Computed values

At the HSE06 level, tetragonal CdO4Zn3 (P-4m2) (-2.25% equibiaxial strain in (001), other strain components zero) shows a calculated VBM–CBM gap of 1.85 eV. As measured, CdO4Zn3 (alloy, P63mc) has a band gap of 2.46 eV (film, near-band-edge luminescence).
According to GGA-PBEsol, trigonal Hf2O9PbSr3 (P-3m1) has a calculated VBM–CBM gap of 3.15 eV.
At the GGA-PBEsol level, monoclinic As3Ga4N (Cm) ([010], [100] shear strain component = +2.25%) shows a calculated VBM–CBM gap of 0.00 eV.
At the AM05 level, Cr3Ge (Pm-3n) shows a calculated VBM–CBM gap of 0.00 eV. In experiments on it, the band gap is 0 eV (A15, a metal, no gap).
According to r²SCAN+D3(BJ), monoclinic C8H18N2Te4 (C2/m) (+1.5% equibiaxial strain in (100), other strain components zero) has a calculated VBM–CBM gap of 0.97 eV.
According to rMS-RPBEl, TaW3S5Te3 (P3m1) (-2.25% biaxial strain in the (0001) plane) has a calculated VBM–CBM gap of 0.00 eV.
According to LDA, rhombohedral CdLa2Rh3 (R-3m) (constrained to the La2Rh3Zn lattice) has a calculated VBM–CBM gap of 0.00 eV.
At the revM11 level, monoclinic Hg2MgTe6Zn3 (C2) ((001) biaxial strain, ε = +1.6%) shows a calculated VBM–CBM gap of 5.47 eV.
According to r²SCAN, Co2Pd3Ni3 (Pm) has a calculated VBM–CBM gap of 0.00 eV.
According to r²SCAN+rVV10, Ti5Pt4Al (P4/mmm) has a calculated VBM–CBM gap of 0.00 eV.
According to HSE06, Pb3Cd2S5 (C2/m) has a calculated VBM–CBM gap of 1.55 eV.
According to LDA, orthorhombic GaVO4 (gallium vanadate) (Cmcm) ([100] axis strained uniaxially by +1.5%) has a calculated VBM–CBM gap of 3.07 eV.
According to HSE06, monoclinic BaCs2Se4Zn2 (C2/m) has a calculated VBM–CBM gap of 2.74 eV.
According to HSE06, Na2CaHfTe4 (P2/m) (+1% biaxial strain in the (010) plane) has a calculated VBM–CBM gap of 0.86 eV.
According to HSE06, rhombohedral Al4MnPd2 (R-3m) (magnetic moments reversed on every other (0001) plane) has a calculated VBM–CBM gap of 0.00 eV.
According to RS-DDH, BaGa2B2O7 (Cmcm) (-4.5% biaxial strain in the (001) plane) has a calculated VBM–CBM gap of 7.26 eV.